First-principles data

Crystal & Symmetry & System & Theory & Driving force to decompose in water at pH 7 and 1.23 V [eV per atom] & Share of its atoms other than O and H that dissolve or leave as gas at pH 7 and 1.23 V [%] & Volume of the solids with oxygen that it turns into at pH 7 and 1.23 V, over its own \\
\hline
half-Heusler LiAuSb & - & pH: 7 & a Pourbaix diagram (r²SCAN, with tabulated energies of ions and oxides) & 2.46 & 67 & 0.0 \\
LiMg₂Au & No. 225 & pH: 7 & a Pourbaix diagram (r²SCAN, with tabulated energies of ions and oxides) & 3.91 & 75 & 0.0 \\